DFT results

We ran LDA on SiC (space group P-6m2) ((0001) plane strained biaxially by +3.6%) and found that its V/N is 13.8 Å^3/atom. When unstrained SiC (R3m) is measured, the volume is 10.33 Å³/atom (diffraction).
When Ta2WCN2 (space group Pm) ((010) plane strained biaxially by +2.4%) is calculated with PBE, the unit cell dimension a is 5.311 Å, the lattice constant b is 2.870 Å, the c is 5.378 Å, the crystal density is 13.64 g/cm^3, the average nearest-neighbor distance ⟨dNN⟩ is 2.117 Å and the shortest N–neighbor distance in the first coordination shell is 2.075 Å.
When ordered HfSn0.5Ge0.5O4 (space group Immm) ((001) plane strained biaxially by -0.8%) is calculated with PBE, the computed band gap is 2.02 eV.
When Pt3CoSiGe3 (space group Pm) is calculated with PBE, the DOS within ~0.2 eV of EF is 0.313 states/eV per atom.
We ran PBEsol on ordered In0.5Ga0.5Sb (space group P3m1) ((0001) plane strained biaxially by +1%) and found that its min. optical phonon freq. at Γ (imag. as negative) is 31.94 cm-1.
We ran PET-MAD-S 1.6 (machine-learned potential) on TiMoSe4 (space group P2/m) (remark: doubtful: it includes the strain energy of another functional's geometry) and found that its ΔEf is -0.86 eV per atom.
When ZrTa3Si4 (space group Pmm2) is calculated with PBE, the V/N is 16.6 Å^3/atom.
When NaCl-type AgF is calculated with r2SCAN, the DOS within ~0.2 eV of EF is 0.506 states/eV per atom and the ⟨vF⟩ is 1.534 10⁵ m/s.
We ran PBEsol on GdCoNi4 (space group Cmmm) (ε_[100] = +1%, uniaxial) and found that its V/N is 13.2 Å^3/atom.
When cubic BaTiO3 (space group Pm-3m) is calculated with PBEsol, the computed band gap is 1.70 eV. As measured, it has a band gap of 3.41 eV (thermal gap from high-temperature equilibrium conductivity (above 600 C), conductivity minimum vs PO2).
We ran r2SCAN on a sheet of MoTe2 and found that its ionization potential (IP) is 5.00 eV.
We ran MACE-MPA-0 (machine-learned potential) on Ta5Co11 (space group P4mm) and found that its ΔEf is -0.12 eV per atom.